Calculated properties

With r²SCAN+U, we obtain for sarcopside-type nickel(II) phosphate a bulk modulus of 113 GPa.
Calculations on Zr5CoSb3 (space group P63/mcm) with DFT-r2SCAN yield a bulk modulus of 123 GPa.
With DFT-r2SCAN, we obtain for In1 Sr3 Zn1 (space group Cmcm) a bulk modulus of 22 GPa.
With r²SCAN+rVV10, we obtain for Cs1 Gd1 Se4 (space group P4/nbm) a bulk modulus of 39 GPa.
Calculations on Cu1 Pt1 Te4 (space group P2/m) with r²SCAN+rVV10 yield a bulk modulus of 52 GPa.
Calculations on AgGe2As3 (space group Cc) with DFT-r2SCAN yield a bulk modulus of 64 GPa.
Calculations on Co2ZnSi (space group P4/mmm) with DFT-PBEsol yield a bulk modulus of 207 GPa.
With DFT-r2SCAN, we obtain for Al1 Ga7 O12 (space group P-1) a bulk modulus of 185 GPa.
With r²SCAN+rVV10, we obtain for Pt1 Si1 Sr1 (space group P2_13) a bulk modulus of 90 GPa.
Calculations on B1 C1 Ta2 (space group Cmcm) with DFT-r2SCAN yield a bulk modulus of 301 GPa.
With r²SCAN+rVV10, we obtain for PbTe2 (space group I4/mcm) a bulk modulus of 44 GPa.
With DFT-r2SCAN, we obtain for Re1 V3 (space group Fm-3m) a bulk modulus of 248 GPa.
Calculations on Cu3Au-type Pt3Pb with DFT-PBEsol yield a bulk modulus of 204 GPa.
In experiments on Ca2SiO4 (P21/c), the bulk modulus is 103 GPa (powder). With DFT-r2SCAN, we obtain for alpha-dicalcium silicate (space group P-3m1) a bulk modulus of 92 GPa.
With DFT-r2SCAN, we obtain for Al2 Ga1 Mn1 (space group P4_2/mnm) a bulk modulus of 93 GPa.
With DFT-r2SCAN, we obtain for Ge2 Pt7 Y1 (space group I4/mmm) a bulk modulus of 194 GPa.
With r²SCAN+rVV10, we obtain for Hg2 Mg1 Te3 (space group Imm2) a bulk modulus of 41 GPa.
Calculations on Ga3 Y4 Zn1 (space group Imm2) with DFT-r2SCAN yield a bulk modulus of 70 GPa.
With DFT-r2SCAN, we obtain for As2 Ni7 Zn1 (space group I4/mmm) a bulk modulus of 178 GPa.
Calculations on Al1 Ti2 Zn2 (space group I4/mmm) with DFT-r2SCAN yield a bulk modulus of 112 GPa.
Calculations on Ga6 Lu1 Y1 (space group P6_3/mmc) with DFT-r2SCAN yield a bulk modulus of 77 GPa.
With DFT-r2SCAN, we obtain for Cu2 In1 Sc2 (space group P4/mbm) a bulk modulus of 93 GPa.
With DFT-r2SCAN, we obtain for Sr2AuN (space group Cmcm) a bulk modulus of 52 GPa.
With DFT-r2SCAN, we obtain for Cu1 Ni6 Ti1 (space group P4/mmm) a bulk modulus of 208 GPa.